Within optB88-vdW, the (100) surface plane of magnesium mercury zinc telluride MgHg3ZnTe5 in No. 44 (4.5 Å thin film) is found to have an IP of 5.37 eV.
In the lab, bulk Ag (Fm-3m) shows a band gap of 0 eV (a metal, no gap). Within r²SCAN, the (0001) surface of 4H-Ag in P63/mmc (16.4 Å film) is found to have a calculated band gap E_g of 0.00 eV.